Computed values

With DFT-PBEsol, we obtain for K2In2SiGe3O12 [P1] a S-wave velocity of the polycrystalline material of 3.156 km/s and a Debye temperature (elastic) of 443.7 K.
Calculations on In3Ga2Al2P7 [I-4m2] with DFT-r2SCAN yield a volume of 22.6 Å3/atom.
Calculations on KRbNaInF6 [F-43m] with DFT-PBEsol yield a volume of 16.1 Å3/atom.
With DFT-PBEsol, we obtain for caesium peroxide [Cmce] (uniaxial [010] strain of +0.75%) (remark: without LO-TO splitting) an ω_max(Γ) of 837 1/cm. Measurements on unstrained CsO (Immm) find a highest zone-centre phonon of 742 cm⁻¹ (by Raman scattering).